Calculated properties

Within Boltzmann equation in r²SCAN, CuAlSeS in I212121 is found to have a wave-like tunneling fraction of the lattice thermal conductivity at room temperature from the Boltzmann transport equation with r2SCAN of 2.38 %, a ratio of maximum to minimum directional lattice thermal conductivity at room temperature from the Boltzmann transport equation with the r2SCAN functional of 1.05, a lattice thermal conductivity along the least conductive direction at room temperature (BTE, r2SCAN) of 4.97 W m⁻¹ K⁻¹, an average relative linewidth ⟨Γ/ω⟩ at room temperature from the r2SCAN phonon Boltzmann equation of 2.72 % and an average κL at room temperature (BTE, r2SCAN) of 5.12 W m⁻¹ K⁻¹.
Within Boltzmann equation in r²SCAN+rVV10, trigonal Mg2O3Zn in P-3m1, #164 is found to have a wave-like tunneling fraction of the lattice thermal conductivity at room temperature from the Boltzmann transport equation with r2SCAN of 3.46 %, a ratio of maximum to minimum directional lattice thermal conductivity at room temperature from the Boltzmann transport equation with the r2SCAN functional of 1.57, a lattice thermal conductivity along the least conductive direction at room temperature (BTE, r2SCAN) of 9.98 W m⁻¹ K⁻¹, an average relative linewidth ⟨Γ/ω⟩ at room temperature from the r2SCAN phonon Boltzmann equation of 1.80 % and an isotropically averaged lattice contribution to the thermal conductivity at room temperature (vdW-corrected r2SCAN) of 13.8 W m⁻¹ K⁻¹.
Within Boltzmann equation in r²SCAN, tetragonal AgBTe2 in I-42d, #122 is found to have a wave-like tunneling fraction of the lattice thermal conductivity at room temperature from the Boltzmann transport equation with r2SCAN of 9.74 %, a ratio of maximum to minimum directional lattice thermal conductivity at room temperature from the Boltzmann transport equation with the r2SCAN functional of 1.26, a lattice thermal conductivity along the least conductive direction at room temperature (BTE, r2SCAN) of 1.22 W m⁻¹ K⁻¹, an average relative linewidth ⟨Γ/ω⟩ at room temperature from the r2SCAN phonon Boltzmann equation of 3.07 % and a r²SCAN-calculated mean κph at room temperature of 1.43 W m⁻¹ K⁻¹.
Al2SiTe in I-42d was studied in Boltzmann equation in r²SCAN, where its wave-like tunneling fraction of the lattice thermal conductivity at room temperature from the Boltzmann transport equation with r2SCAN equals 0.67 %, its ratio of maximum to minimum directional lattice thermal conductivity at room temperature from the Boltzmann transport equation with the r2SCAN functional equals 1.09, its lattice thermal conductivity along the least conductive direction at room temperature (BTE, r2SCAN) equals 14.72 W m⁻¹ K⁻¹, its average relative linewidth ⟨Γ/ω⟩ at room temperature from the r2SCAN phonon Boltzmann equation equals 0.67 % and its average κL at room temperature (BTE, r2SCAN) equals 15.63 W m⁻¹ K⁻¹.
monoclinic B4Ga8O18 in Cm, #8 was studied in Boltzmann equation in r²SCAN, where its wave-like tunneling fraction of the lattice thermal conductivity at room temperature from the Boltzmann transport equation with r2SCAN equals 7.96 %, its ratio of maximum to minimum directional lattice thermal conductivity at room temperature from the Boltzmann transport equation with the r2SCAN functional equals 1.82, its lattice thermal conductivity along the least conductive direction at room temperature (BTE, r2SCAN) equals 3.99 W m⁻¹ K⁻¹, its average relative linewidth ⟨Γ/ω⟩ at room temperature from the r2SCAN phonon Boltzmann equation equals 1.55 % and its r²SCAN-calculated mean κph at room temperature equals 5.3 W m⁻¹ K⁻¹.
Within Boltzmann equation in r²SCAN+rVV10, tetragonal Ag2GeHgTe4 in I-4, #82 is found to have a wave-like tunneling fraction of the lattice thermal conductivity at room temperature from the Boltzmann transport equation with r2SCAN of 24.34 %, a ratio of maximum to minimum directional lattice thermal conductivity at room temperature from the Boltzmann transport equation with the r2SCAN functional of 1.43, a lattice thermal conductivity along the least conductive direction at room temperature (BTE, r2SCAN) of 0.32 W m⁻¹ K⁻¹, an average relative linewidth ⟨Γ/ω⟩ at room temperature from the r2SCAN phonon Boltzmann equation of 7.26 % and an isotropically averaged lattice contribution to the thermal conductivity at room temperature (vdW-corrected r2SCAN) of 0.40 W m⁻¹ K⁻¹.
Within Boltzmann equation in r²SCAN+rVV10, orthorhombic O3Pb2Sr in Pnma, #62 is found to have a wave-like tunneling fraction of the lattice thermal conductivity at room temperature from the Boltzmann transport equation with r2SCAN of 4.14 %, a ratio of maximum to minimum directional lattice thermal conductivity at room temperature from the Boltzmann transport equation with the r2SCAN functional of 5.77, a lattice thermal conductivity along the least conductive direction at room temperature (BTE, r2SCAN) of 1.09 W m⁻¹ K⁻¹, an average relative linewidth ⟨Γ/ω⟩ at room temperature from the r2SCAN phonon Boltzmann equation of 3.01 % and an isotropically averaged lattice contribution to the thermal conductivity at room temperature (vdW-corrected r2SCAN) of 3.48 W m⁻¹ K⁻¹.
cubic Mn5PdS8 in F-43m, #216 was studied in Boltzmann equation in r²SCAN, where its wave-like tunneling fraction of the lattice thermal conductivity at room temperature from the Boltzmann transport equation with r2SCAN equals 7.30 % and its average relative linewidth ⟨Γ/ω⟩ at room temperature from the r2SCAN phonon Boltzmann equation equals 2.20 %.
wurtzite ZnO in P63mc was studied in Boltzmann equation in r²SCAN, where its wave-like tunneling fraction of the lattice thermal conductivity at room temperature from the Boltzmann transport equation with r2SCAN equals 0.19 %, its ratio of maximum to minimum directional lattice thermal conductivity at room temperature from the Boltzmann transport equation with the r2SCAN functional equals 1.14, its κ_lat along the lowest-conductivity axis (T = 300 K, r²SCAN) equals 46.6 W m⁻¹ K⁻¹, its average relative linewidth ⟨Γ/ω⟩ at room temperature from the r2SCAN phonon Boltzmann equation equals 0.77 % and its average κL at room temperature (BTE, r2SCAN) equals 48.80 W m⁻¹ K⁻¹. Experiment gives ZnO (P63mc) a thermal conductivity of 60 W/(m K) (300 K).
MgHgZn2S4 in I-42m was studied in Boltzmann equation in r²SCAN, where its wave-like tunneling fraction of the lattice thermal conductivity at room temperature from the Boltzmann transport equation with r2SCAN equals 3.42 %, its ratio of maximum to minimum directional lattice thermal conductivity at room temperature from the Boltzmann transport equation with the r2SCAN functional equals 1.35, its κ_lat along the lowest-conductivity axis (T = 300 K, r²SCAN) equals 2.88 W m⁻¹ K⁻¹, its average relative linewidth ⟨Γ/ω⟩ at room temperature from the r2SCAN phonon Boltzmann equation equals 1.82 % and its average κL at room temperature (BTE, r2SCAN) equals 3.55 W m⁻¹ K⁻¹.
trigonal ordered Cd0.2Zn0.8Te in P3m1, #156 was studied in Boltzmann equation in r²SCAN+rVV10, where its wave-like tunneling fraction of the lattice thermal conductivity at room temperature from the Boltzmann transport equation with r2SCAN equals 3.00 %, its ratio of maximum to minimum directional lattice thermal conductivity at room temperature from the Boltzmann transport equation with the r2SCAN functional equals 1.75, its lattice thermal conductivity along the least conductive direction at room temperature (BTE, r2SCAN) equals 3.95 W m⁻¹ K⁻¹, its average relative linewidth ⟨Γ/ω⟩ at room temperature from the r2SCAN phonon Boltzmann equation equals 1.30 % and its average κL at room temperature (BTE, r2SCAN) equals 5.92 W m⁻¹ K⁻¹.
Cd2BeTe3 in Cc was studied in Boltzmann equation in r²SCAN+rVV10, where its wave-like tunneling fraction of the lattice thermal conductivity at room temperature from the Boltzmann transport equation with r2SCAN equals 1.99 %, its ratio of maximum to minimum directional lattice thermal conductivity at room temperature from the Boltzmann transport equation with the r2SCAN functional equals 1.14, its lattice thermal conductivity along the least conductive direction at room temperature (BTE, r2SCAN) equals 3.93 W m⁻¹ K⁻¹, its average relative linewidth ⟨Γ/ω⟩ at room temperature from the r2SCAN phonon Boltzmann equation equals 1.19 % and its average κL at room temperature (BTE, r2SCAN) equals 4.13 W m⁻¹ K⁻¹.
Within Boltzmann equation in r²SCAN, InAlO3 in P63/mmc is found to have a wave-like tunneling fraction of the lattice thermal conductivity at room temperature from the Boltzmann transport equation with r2SCAN of 0.96 %, a ratio of maximum to minimum directional lattice thermal conductivity at room temperature from the Boltzmann transport equation with the r2SCAN functional of 1.15, a lattice thermal conductivity along the least conductive direction at room temperature (BTE, r2SCAN) of 26.21 W m⁻¹ K⁻¹, an average relative linewidth ⟨Γ/ω⟩ at room temperature from the r2SCAN phonon Boltzmann equation of 1.04 % and a r²SCAN-calculated mean κph at room temperature of 28.8 W m⁻¹ K⁻¹.
Within Boltzmann equation in r²SCAN, tetragonal AgAlMg2Te4 in I-42m, #121 is found to have a wave-like tunneling fraction of the lattice thermal conductivity at room temperature from the Boltzmann transport equation with r2SCAN of 2.48 %, a ratio of maximum to minimum directional lattice thermal conductivity at room temperature from the Boltzmann transport equation with the r2SCAN functional of 1.02, a lattice thermal conductivity along the least conductive direction at room temperature (BTE, r2SCAN) of 2.85 W m⁻¹ K⁻¹, a r2SCAN average phonon linewidth-to-frequency ratio at room temperature of 1.5 % and an average κL at room temperature (BTE, r2SCAN) of 2.87 W m⁻¹ K⁻¹.
antiperovskite GeOSr3 in Pnma, #62 was studied in Boltzmann equation in r²SCAN, where its wave-like tunneling fraction of the lattice thermal conductivity at room temperature from the Boltzmann transport equation with r2SCAN equals 15.49 %, its lattice thermal conductivity anisotropy κ_max/κ_min at room temperature (r2SCAN) equals 1.08, its κ_lat along the lowest-conductivity axis (T = 300 K, r²SCAN) equals 1.93 W m⁻¹ K⁻¹, its r2SCAN average phonon linewidth-to-frequency ratio at room temperature equals 2.8 % and its average κL at room temperature (BTE, r2SCAN) equals 2.01 W m⁻¹ K⁻¹.
Within Boltzmann equation in r²SCAN+rVV10, rhombohedral Al2Te6Zn3 in R3, #146 is found to have a wave-like tunneling fraction of the lattice thermal conductivity at room temperature from the Boltzmann transport equation with r2SCAN of 1.53 %, a ratio of maximum to minimum directional lattice thermal conductivity at room temperature from the Boltzmann transport equation with the r2SCAN functional of 1.07, a lattice thermal conductivity along the least conductive direction at room temperature (BTE, r2SCAN) of 4.63 W m⁻¹ K⁻¹, an average relative linewidth ⟨Γ/ω⟩ at room temperature from the r2SCAN phonon Boltzmann equation of 1.27 % and an isotropically averaged lattice contribution to the thermal conductivity at room temperature (vdW-corrected r2SCAN) of 4.74 W m⁻¹ K⁻¹.
Within Boltzmann equation in r²SCAN, Mg2SnGeN4 in Pmn21 is found to have a wave-like tunneling fraction of the lattice thermal conductivity at room temperature from the Boltzmann transport equation with r2SCAN of 0.00 %, a lattice thermal conductivity anisotropy κ_max/κ_min at room temperature (r2SCAN) of 1.4, a κ_lat along the lowest-conductivity axis (T = 300 K, r²SCAN) of 42.19 W m⁻¹ K⁻¹, a r2SCAN average phonon linewidth-to-frequency ratio at room temperature of 0.4 % and an average κL at room temperature (BTE, r2SCAN) of 51.97 W m⁻¹ K⁻¹.
Within Boltzmann equation in r²SCAN+rVV10, orthorhombic Ca5In2Sb6 in Pbam, #55 is found to have a wave-like tunneling fraction of the lattice thermal conductivity at room temperature from the Boltzmann transport equation with r2SCAN of 11.80 %, a ratio of maximum to minimum directional lattice thermal conductivity at room temperature from the Boltzmann transport equation with the r2SCAN functional of 1.83, a lattice thermal conductivity along the least conductive direction at room temperature (BTE, r2SCAN) of 1.11 W m⁻¹ K⁻¹, an average relative linewidth ⟨Γ/ω⟩ at room temperature from the r2SCAN phonon Boltzmann equation of 2.05 % and an average κL at room temperature (BTE, r2SCAN) of 1.42 W m⁻¹ K⁻¹. In experiments on Ca5In2Sb6 (Pbam), the thermal conductivity is 1.1 W/(m K) (polycrystal, 320 K, less the electrons' part).
orthorhombic ZnSiN2 in Pna21 was studied in Boltzmann equation in r²SCAN, where its wave-like tunneling fraction of the lattice thermal conductivity at room temperature from the Boltzmann transport equation with r2SCAN equals 0.41 %, its ratio of maximum to minimum directional lattice thermal conductivity at room temperature from the Boltzmann transport equation with the r2SCAN functional equals 1.19, its lattice thermal conductivity along the least conductive direction at room temperature (BTE, r2SCAN) equals 50.73 W m⁻¹ K⁻¹, its average relative linewidth ⟨Γ/ω⟩ at room temperature from the r2SCAN phonon Boltzmann equation equals 0.75 % and its r²SCAN-calculated mean κph at room temperature equals 54.4 W m⁻¹ K⁻¹.
ZnBeO2 in I-42d was studied in Boltzmann equation in r²SCAN, where its wave-like tunneling fraction of the lattice thermal conductivity at room temperature from the Boltzmann transport equation with r2SCAN equals 1.14 %, its ratio of maximum to minimum directional lattice thermal conductivity at room temperature from the Boltzmann transport equation with the r2SCAN functional equals 1.20, its lattice thermal conductivity along the least conductive direction at room temperature (BTE, r2SCAN) equals 23.44 W m⁻¹ K⁻¹, its r2SCAN average phonon linewidth-to-frequency ratio at room temperature equals 0.9 % and its r²SCAN-calculated mean κph at room temperature equals 26.59 W m⁻¹ K⁻¹.
Within Boltzmann equation in r²SCAN+rVV10, orthorhombic As3Ba3NbO in Pnma, #62 is found to have a wave-like tunneling fraction of the lattice thermal conductivity at room temperature from the Boltzmann transport equation with r2SCAN of 6.58 %, a ratio of maximum to minimum directional lattice thermal conductivity at room temperature from the Boltzmann transport equation with the r2SCAN functional of 2.06, a lattice thermal conductivity along the least conductive direction at room temperature (BTE, r2SCAN) of 1.36 W m⁻¹ K⁻¹, an average relative linewidth ⟨Γ/ω⟩ at room temperature from the r2SCAN phonon Boltzmann equation of 1.34 % and an average κL at room temperature (BTE, r2SCAN) of 2.11 W m⁻¹ K⁻¹.
Within Boltzmann equation in r²SCAN, monoclinic Ca8Ga8O19 in Cm, #8 is found to have a wave-like tunneling fraction of the lattice thermal conductivity at room temperature from the Boltzmann transport equation with r2SCAN of 39.73 %, a ratio of maximum to minimum directional lattice thermal conductivity at room temperature from the Boltzmann transport equation with the r2SCAN functional of 1.17, a lattice thermal conductivity along the least conductive direction at room temperature (BTE, r2SCAN) of 2.13 W m⁻¹ K⁻¹, an average relative linewidth ⟨Γ/ω⟩ at room temperature from the r2SCAN phonon Boltzmann equation of 5.13 % and a r²SCAN-calculated mean κph at room temperature of 2.34 W m⁻¹ K⁻¹.
orthorhombic ordered Ba0.5Sr0.5Y2O4 in Pmc2_1, #26 was studied in Boltzmann equation in r²SCAN, where its wave-like tunneling fraction of the lattice thermal conductivity at room temperature from the Boltzmann transport equation with r2SCAN equals 11.99 %, its ratio of maximum to minimum directional lattice thermal conductivity at room temperature from the Boltzmann transport equation with the r2SCAN functional equals 2.85, its lattice thermal conductivity along the least conductive direction at room temperature (BTE, r2SCAN) equals 2.28 W m⁻¹ K⁻¹, its average relative linewidth ⟨Γ/ω⟩ at room temperature from the r2SCAN phonon Boltzmann equation equals 2.55 % and its r²SCAN-calculated mean κph at room temperature equals 3.81 W m⁻¹ K⁻¹.
Within Boltzmann equation in r²SCAN, hexagonal GaO3Y in P6_3cm, #185 is found to have a wave-like tunneling fraction of the lattice thermal conductivity at room temperature from the Boltzmann transport equation with r2SCAN of 6.83 %, a ratio of maximum to minimum directional lattice thermal conductivity at room temperature from the Boltzmann transport equation with the r2SCAN functional of 1.54, a lattice thermal conductivity along the least conductive direction at room temperature (BTE, r2SCAN) of 9.55 W m⁻¹ K⁻¹, an average relative linewidth ⟨Γ/ω⟩ at room temperature from the r2SCAN phonon Boltzmann equation of 2.78 % and a r²SCAN-calculated mean κph at room temperature of 11.27 W m⁻¹ K⁻¹.
Within Boltzmann equation in r²SCAN+rVV10, CdI2-type S2Si in P-3m1, #164 is found to have a wave-like tunneling fraction of the lattice thermal conductivity at room temperature from the Boltzmann transport equation with r2SCAN of 1.00 %, a ratio of maximum to minimum directional lattice thermal conductivity at room temperature from the Boltzmann transport equation with the r2SCAN functional of 12.25, a lattice thermal conductivity along the least conductive direction at room temperature (BTE, r2SCAN) of 2.90 W m⁻¹ K⁻¹, an average relative linewidth ⟨Γ/ω⟩ at room temperature from the r2SCAN phonon Boltzmann equation of 1.00 % and an isotropically averaged lattice contribution to the thermal conductivity at room temperature (vdW-corrected r2SCAN) of 24.65 W m⁻¹ K⁻¹.
Within Boltzmann equation in r²SCAN+rVV10, Li2HgSiTe4 in I-42m is found to have a wave-like tunneling fraction of the lattice thermal conductivity at room temperature from the Boltzmann transport equation with r2SCAN of 5.95 %, a ratio of maximum to minimum directional lattice thermal conductivity at room temperature from the Boltzmann transport equation with the r2SCAN functional of 1.48, a lattice thermal conductivity along the least conductive direction at room temperature (BTE, r2SCAN) of 1.08 W m⁻¹ K⁻¹, an average relative linewidth ⟨Γ/ω⟩ at room temperature from the r2SCAN phonon Boltzmann equation of 3.05 % and an average κL at room temperature (BTE, r2SCAN) of 1.43 W m⁻¹ K⁻¹.
Within Boltzmann equation in r²SCAN, orthorhombic GeNa2O3 in Cmc2_1, #36 is found to have a wave-like tunneling fraction of the lattice thermal conductivity at room temperature from the Boltzmann transport equation with r2SCAN of 7.77 %, a ratio of maximum to minimum directional lattice thermal conductivity at room temperature from the Boltzmann transport equation with the r2SCAN functional of 1.43, a lattice thermal conductivity along the least conductive direction at room temperature (BTE, r2SCAN) of 4.31 W m⁻¹ K⁻¹, an average relative linewidth ⟨Γ/ω⟩ at room temperature from the r2SCAN phonon Boltzmann equation of 2.71 % and a r²SCAN-calculated mean κph at room temperature of 5 W m⁻¹ K⁻¹.
LiGaPo2 in I-42d was studied in Boltzmann equation in r²SCAN+rVV10, where its wave-like tunneling fraction of the lattice thermal conductivity at room temperature from the Boltzmann transport equation with r2SCAN equals 3.06 %, its ratio of maximum to minimum directional lattice thermal conductivity at room temperature from the Boltzmann transport equation with the r2SCAN functional equals 1.13, its lattice thermal conductivity along the least conductive direction at room temperature (BTE, r2SCAN) equals 1.86 W m⁻¹ K⁻¹, its average relative linewidth ⟨Γ/ω⟩ at room temperature from the r2SCAN phonon Boltzmann equation equals 1.84 % and its isotropically averaged lattice contribution to the thermal conductivity at room temperature (vdW-corrected r2SCAN) equals 1.94 W m⁻¹ K⁻¹.
tetragonal Ga2GeSe in I-42d, #122 was studied in Boltzmann equation in r²SCAN, where its wave-like tunneling fraction of the lattice thermal conductivity at room temperature from the Boltzmann transport equation with r2SCAN equals 1.92 %, its ratio of maximum to minimum directional lattice thermal conductivity at room temperature from the Boltzmann transport equation with the r2SCAN functional equals 1.03, its lattice thermal conductivity along the least conductive direction at room temperature (BTE, r2SCAN) equals 9.65 W m⁻¹ K⁻¹, its average relative linewidth ⟨Γ/ω⟩ at room temperature from the r2SCAN phonon Boltzmann equation equals 1.15 % and its average κL at room temperature (BTE, r2SCAN) equals 9.83 W m⁻¹ K⁻¹.
Within Boltzmann equation in r²SCAN, triclinic Ca2O10Si2SnTi in P-1, #2 is found to have a wave-like tunneling fraction of the lattice thermal conductivity at room temperature from the Boltzmann transport equation with r2SCAN of 20.00 %, a lattice thermal conductivity anisotropy κ_max/κ_min at room temperature (r2SCAN) of 1.64, a κ_lat along the lowest-conductivity axis (T = 300 K, r²SCAN) of 2.03 W m⁻¹ K⁻¹, a r2SCAN average phonon linewidth-to-frequency ratio at room temperature of 4.0 % and an average κL at room temperature (BTE, r2SCAN) of 2.84 W m⁻¹ K⁻¹.
Within Boltzmann equation in r²SCAN+rVV10, La2GaN3 in C2/c is found to have a wave-like tunneling fraction of the lattice thermal conductivity at room temperature from the Boltzmann transport equation with r2SCAN of 13.15 %, a ratio of maximum to minimum directional lattice thermal conductivity at room temperature from the Boltzmann transport equation with the r2SCAN functional of 1.07, a lattice thermal conductivity along the least conductive direction at room temperature (BTE, r2SCAN) of 3.14 W m⁻¹ K⁻¹, an average relative linewidth ⟨Γ/ω⟩ at room temperature from the r2SCAN phonon Boltzmann equation of 2.50 % and an average κL at room temperature (BTE, r2SCAN) of 3.21 W m⁻¹ K⁻¹.
Within Boltzmann equation in r²SCAN+rVV10, MgIn2SnAs4 in I-42m is found to have a wave-like tunneling fraction of the lattice thermal conductivity at room temperature from the Boltzmann transport equation with r2SCAN of 0.67 %, a ratio of maximum to minimum directional lattice thermal conductivity at room temperature from the Boltzmann transport equation with the r2SCAN functional of 1.01, a lattice thermal conductivity along the least conductive direction at room temperature (BTE, r2SCAN) of 12.52 W m⁻¹ K⁻¹, an average relative linewidth ⟨Γ/ω⟩ at room temperature from the r2SCAN phonon Boltzmann equation of 0.86 % and an average κL at room temperature (BTE, r2SCAN) of 12.61 W m⁻¹ K⁻¹.